Calculated properties

[hybrid DFT (HSE06)] W2Mo4AlGa in P1 (remark: doubtful: it includes the strain energy of another functional's geometry): E_form = -0.14 eV/atom
[rVV10] Mn2Ir4InAl in P4/mmm (remark: doubtful): MAE (positive for easy axis) = 1.377 meV atom⁻¹, E_MCA/V (easy axis positive) = 14.65 MJ/m³
[mBEEF] PdAgGa2 in P4/mmm (remark: doubtful): ⟨vF⟩ = 9.571 10⁵ m/s
[DFT (PBEsol)] LaAlTiO5 in C2/c, +3% biaxial strain in the (001) plane, other dimensions held (remark: doubtful): directional harmonic mean hole mass ⟨1/mh*⟩⁻¹ = 3.841 m_e
[DFT (LDA)] Fe6InSi in P-6m2: net magnetization = 1.49 Bohr magnetons per atom
[hybrid DFT (HSE06)] AuBiTe in C2/c, +2.4% biaxial strain in the (001) plane, other dimensions held: computed direct gap Eg,dir = 0.817 eV, E(ε) − E(0) = 6.327 meV atom⁻¹, average in-plane stress (tensile positive) = 1.329 GPa
[hybrid DFT (HSE06)] Nb2BiN6 in C2/m (remark: doubtful: it includes the strain energy of another functional's geometry): E_form = 0.70 eV/atom
[DFT (LDA)] Sc2PtPdGa2 in P-6m2 (remark: doubtful: it includes the strain energy of another functional's geometry): E_form = -0.98 eV/atom
[DFT (PBEsol)] TaMo3Ni2Co2 in Fmm2: cell volume per atom = 12.9 Å^3/atom
[DFT (r2SCAN)] YGe3O6H3 in R3m: directional harmonic mean hole mass ⟨1/mh*⟩⁻¹ = 2.765 m_e
[MACE-MPA-0 (machine-learned potential)] Hf2CoCu3Al2 in P3m1: cell volume per atom = 15.1 Å^3/atom
[Stillinger-Weber (force field)] CdTe in P6422: Hill shear modulus = 8.57 GPa, polycrystalline Young's modulus (Hill) = 24.19 GPa, elastic stiffness coefficient c11 = 55.51 GPa, elastic stiffness coefficient c12 = 34.68 GPa, elastic stiffness coefficient c13 = 39.59 GPa, elastic stiffness coefficient c33 = 72.62 GPa [experiment: CdTe (F-43m): shear modulus = 14.2 GPa; CdTe (zincblende, F-43m): Young's modulus = 37 GPa]
[DFT (r2SCAN)] Mg4Zr3TiO12 in P4/mmm, at 2 GPa: unit-cell parameter a = 4.019 angstrom, lattice parameter c = 15.99 angstrom, mass per unit volume = 3.926 g/cc, mean nearest-neighbour distance = 2.120 angstrom, average nearest-neighbor distance at the 12-coordinate Mg site = 2.842 angstrom
[DFT (PBEsol)] PtP in R-3m, -3% biaxial strain in the (0001) plane: density of states N(E) averaged over approximately EF ± 0.2 eV = 0.582 states/eV per atom, ⟨vF⟩ = 5.457 10⁵ m/s, E(ε) − E(0) = 17.22 meV atom⁻¹, average in-plane stress (tensile positive) = -4.467 GPa
[r²SCAN+SOC] Pd9AgBi2 in P4/mmm, at 6 GPa: density of states N(E) averaged over approximately EF ± 0.4 eV = 0.589 states/eV per atom
[rSCAN] Zr3TeSeS4, free-standing 2D crystal (remark: doubtful): electron effective mass m* = 0.50 m_e
[hybrid DFT (HSE06)] RuFeP4 in P2/m, +1% biaxial strain in the (001) plane: cell volume per atom = 13.5 Å^3/atom
[DFT (PBEsol)] Nb4Fe5Ge in P4/mmm: E_form = -0.12 eV/atom
[DFT (r2SCAN)] Mn2PdAu3 in Cmmm (remark: doubtful: it includes the strain energy of another functional's geometry): E_form = -0.31 eV/atom
[hybrid DFT (HSE06)] Ti4RuAu in P4/mmm: computed band gap = 0.00 eV
[DFT (r2SCAN)] Fr2ZnCdAs2 in P-6m2, +0.5% biaxial strain in the (0001) plane: computed band gap = 0.00 eV
[DFT (r2SCAN)] Cd2Hg3S2Se3 in Cm, -2.4% biaxial strain in the (100) plane: cell volume per atom = 27.3 Å^3/atom
[DFT (PBEsol)] SiO2 in Cc: cell volume per atom = 15.5 Å^3/atom [experiment: volume = 14.74 Å³/atom (diffraction)]
[MACE-MPA-0 (machine-learned potential)] FePt2Mn6 in C2/m (remark: not the ground state): cell volume per atom = 12.8 Å^3/atom